DFT results

crystal  symmetry  case  method  result  expt.
In2SnO5  Cmcm  (001) surface, 10.5 Å film  DFT-r2SCAN  calculated smallest direct gap 2.038 eV  -
orthorhombic AgSbS  Pnma, #62  (1 0 0) face, 6.2 Å film  DFT-HSE06  calculated smallest direct gap 1.443 eV  -
trigonal Rb$_{2}$LiRhBr$_{6}$  P-3m1, #164  -  HSE12s+SOC  calculated smallest direct gap 3.281 eV  -
monoclinic Cs$_{5}$F$_{4}$Cl  C2/m, #12  -  DFT-HSE06  calculated smallest direct gap 6.460 eV  -
orthorhombic CsRb$_{2}$MgBr$_{5}$  Immm, #71  (1 0 0) face, 5.2 Å film  DFT (LDA)  calculated smallest direct gap 3.611 eV  -
trigonal Na$_{2}$SrO$_{2}$  P-3m1, #164  (11-20) face, 9.4 Å film  HISS+SOC  calculated smallest direct gap 3.580 eV  -
monoclinic LiH$_{2}$N  C2/c, #15  sheet, 2 layers  HSE06+D3  calculated smallest direct gap 4.090 eV; hole mass (harmonic mean over directions) 1.001 m_e  -
rhombohedral copper indium sulfide  R3m, #160  (11-20) face, 3.9 Å film  DFT-HSE06  calculated smallest direct gap 2.499 eV  bulk CuInS2 (chalcopyrite, I-42d): band gap = 1.53 eV (single crystal, 300 K, spectroscopic ellipsometry)
monoclinic SbSeCl  C2/m, #12  sheet, 1 layer  HSE06+D3  calculated smallest direct gap 2.056 eV  -
rhombohedral SnGe$_{4}$SSe$_{4}$  R3m, #160  -  DFT-HSE06  calculated smallest direct gap 0.656 eV  -
tetragonal AgHg$_{2}$AlS$_{4}$  I-42m, #121  -  vdW-DF3-opt1  calculated smallest direct gap 0.455 eV  -
HgTlCl  -  (100) film, about 9 Å thick (on the ordered crystal's own axes), with F for the outermost Cl  HISS  calculated smallest direct gap 2.289 eV  -